We ran r²SCAN on Cs6Au4H (space group P4/mnc) and found that its states at the Fermi level is 0.52 per eV per atom. When Sn3InMg4 (space group Pmmm) is calculated with r²SCAN, the states at the Fermi level per eV per atom of its element (In 5s) is 0.12, the states at the Fermi level per eV per atom of its element (In 5p) is 0.41, the states at the Fermi level per eV per atom of its element (Sn 5s) is 0.071 and the states at the Fermi level per eV per atom of its element (Sn 5p) is 0.44. We ran r2SCAN shifted to the HSE06 gap on GaNaCs2F6 (space group R-3m) and found that its refractive index at long wavelengths is 1.49, its electronic permittivity is 2.21, its refractive index at 589 nm is 1.49, its birefringence at long wavelengths is 0.001, its birefringence at 589 nm is 0.001 and its Abbe number is 94. In experiments on Mo4ThRb4O16 (C2/c), the volume is 17.84 Å³/atom (293 K, diffraction). When Mo4ThRb4O16 (space group C2/c) is calculated with r²SCAN, the volume is 18 Å³/atom. When Zr2PdNaF11 (space group C2/m) is calculated with HSE, the calculated band gap is 4.5 eV. We ran r²SCAN on Sr2CuS3 (space group Immm) and found that its reflectance (450 nm) is 19 %, its reflectance (550 nm) is 17 %, its reflectance (633 nm) is 14 % and its reflectance (650 nm) is 14 %. When C12H32N2O20P4Sn6 (space group P-1) is calculated with r2SCAN+rVV10, the mean electron mass is 2.10 m_e. When Al6CuCo5 (space group Cmmm) is calculated with r²SCAN, the electrons per atom (filled shells, Co 3d) is 8.1, the band centre from the Fermi level (filled shells, Co 3d) is -2.15 eV, the electrons per atom (filled shells, Cu 3d) is 9.7, the band centre from the Fermi level (filled shells, Cu 3d) is -4.40 eV, the electrons per atom (filled shells, Al 3p) is 2.4 and the band centre from the Fermi level (filled shells, Al 3p) is -4.50 eV.